## In3PAs2 [Cmc21]
PBEsol+D3 results
calculated VBM–CBM gap: 0.00 eV
experimental value: In3PAs2 (alloy, F-43m): band gap 0.7 eV (0 K, transmission edge and photoluminescence)

## ZrGeO<sub>4</sub> [Cmmm], biaxial ε<sub>∥</sub> = -0.75%, (010) plane
MACE-MPA-0 (machine-learned potential) results
E(ε) − E(0): 2.343 meV atom⁻¹
mean biaxial stress (tension positive): -4.416 GPa

## BaLu<sub>2</sub>O<sub>4</sub> [Fd-3m]
HSE06 results
calculated direct gap E<sub>g</sub>,dir: 4.931 eV

## PbLaO<sub>2</sub>Br [I4mm]
HSE06+BSE results
n<sub>BSE</sub>(589 nm): 2.299

## BaGa2O4 [C2]
LDA results
ΔH<sub>f</sub>: -2.53 eV atom⁻¹

## ScPtF<sub>6</sub> [P-1]
PBEsol results
average volume per atom: 14.4 A^3/atom

## half-Heusler ZrPdGe
PBEsol results
effective mass of electrons: 0.68 m_0

## ordered In<sub>0.5</sub>Al<sub>0.25</sub>Ga<sub>0.25</sub>S<sub>0.25</sub>Se<sub>0.75</sub> [Cm]
LDA results
effective mass of electrons: 0.12 m_0

## Sn<sub>6</sub>SiO<sub>8</sub> [F-43m], [110], [001] shear strain component = +1.12%
r2SCAN results
E(ε) − E(0): -6.304 meV atom⁻¹
shear stress: 0.198 GPa

## CuAl7 [Fm-3m], on the lattice of AgAl7
PBEsol results
remark: doubtful
average DOS within approximately ±0.2 eV of the Fermi level: 0.330 states/eV per atom

## MgCN<sub>2</sub> [R-3m], biaxial ε<sub>∥</sub> = +2%, (0001) plane
PBEsol results
E(ε) − E(0): 4.290 meV atom⁻¹
mean biaxial stress (tension positive): 3.247 GPa

## ScRhNiZn [F-43m]
PBEsol results
remark: doubtful: the average over energy may be far from the value at the Fermi level itself, and can even change the other way
average DOS within approximately ±0.2 eV of the Fermi level: 0.535 states/eV per atom

## Ga2Al2BP5 [R3m], +1.5% biaxial strain in the (10-10) plane
PBEsol results
remark: doubtful
static dielectric constant κ: 11.7

## KPtO<sub>6</sub>I [P312]
evGW@r²SCAN results
calculated VBM–CBM gap: 5.10 eV

## BaSrH<sub>3</sub>Br [C2/m]
PBEsol results
average ε<sub>∞</sub>: 4.576
n<sub>∞</sub> (orientational average): 2.139

## SnPtSe<sub>4</sub> [P2/m]
r2SCAN results
crystallographic density D<sub>x</sub>: 7.123 g/cm³
average nearest-neighbour interatomic distance: 2.578 angstrom
lattice parameter along the a axis: 6.100 angstrom
unit cell dimension b: 3.910 angstrom
cell length c: 6.155 angstrom
conventional-cell β: 90.61 °

## BiCuOTe [P4/nmm]
r2SCAN results
average volume per atom: 19.6 A^3/atom

## Ba2AgAuO4 [C2/m]
MACE-MPA-0 (machine-learned potential) results
min. optical phonon freq. at Γ (imag. as negative): 46.58 cm^-1

## SrMg2Si2 [I4/mmm], on the lattice of BaMg2Si2
HISS+SOC results
average DOS within approximately ±0.2 eV of the Fermi level: 0.149 states/eV per atom

## ordered Ga<sub>0.75</sub>Al<sub>0.25</sub>As<sub>0.75</sub>Sb<sub>0.25</sub> [R3m]
r2SCAN results
remark: without LO-TO splitting
ω<sub>max</sub>(Γ): 341 cm^-1

## Ti2NbSb [P4/mmm]
rSCAN results
average DOS within approximately ±0.2 eV of the Fermi level: 0.731 states/eV per atom
avg. Fermi velocity v<sub>F</sub>: 3.385 10⁵ m/s

## BaPdZn2Si [I4mm]
HSE06 results
min. optical phonon freq. at Γ (imag. as negative): 83.37 cm^-1

## Sr<sub>2</sub>CoAuO [P4/mmm]
r2SCAN results
average DOS within approximately ±0.2 eV of the Fermi level: 0.501 states/eV per atom
spin polarization ratio near the Fermi energy: -29.85 %
largest atomic spin magnetic moment: 1.386 μ_B

## WNbC [P-3m1]
r²SCAN+SOC results
average volume per atom: 13.2 A^3/atom

## L12 TiCo<sub>3</sub>, biaxial ε<sub>∥</sub> = +1.2%, (110) plane
LDA results
net magnetic moment μ: 0.57 μB per atom

## ordered Ca<sub>2</sub>SiSe<sub>3.5</sub>S<sub>0.5</sub> [Pm]
PBEsol0 results
calculated direct gap E<sub>g</sub>,dir: 3.986 eV

## omega-Nb
vdW-DF-cx results
average DOS within approximately ±0.4 eV of the Fermi level: 0.998 states/eV per atom
ω<sub>max</sub>(Γ) of the simulation cell: 253.8 cm^-1

## LaPt2Al [R-3m]
PET-OMat-S (machine-learned potential) results
min. optical phonon freq. at Γ (imag. as negative): 85.06 cm^-1

## In<sub>2</sub>AlNSb<sub>2</sub> [P3m1]
r2SCAN results
ρ<sub>0λ</sub> along c: 85.63 10⁻¹⁶ Ω m²

## NbPt [Pmma], +1.6% uniaxial strain along [001], other dimensions held
PBEsol results
average DOS within approximately ±0.2 eV of the Fermi level: 0.861 states/eV per atom
avg. Fermi velocity v<sub>F</sub>: 4.003 10⁵ m/s
E(ε) − E(0): 5.218 meV atom⁻¹
longitudinal stress in uniaxial tension (+) or compression (−): 6.381 GPa

## PNbO<sub>4</sub> [I4<sub>1</sub>/a]
vdW-DF3-opt1 results
average DOS within approximately ±0.4 eV of the Fermi level: 0.481 states/eV per atom

## HfPt<sub>2</sub>Se<sub>6</sub> [R-3]
rVV10 results
directionally averaged hole effective mass (harmonic mean): 0.498 m_0
Voigt–Reuss–Hill shear modulus: 18.01 GPa
Hill Young's modulus E<sub>H</sub>: 46.55 GPa
elastic stiffness coefficient c<sub>11</sub>: 98.63 GPa
elastic stiffness coefficient c<sub>12</sub>: 35.13 GPa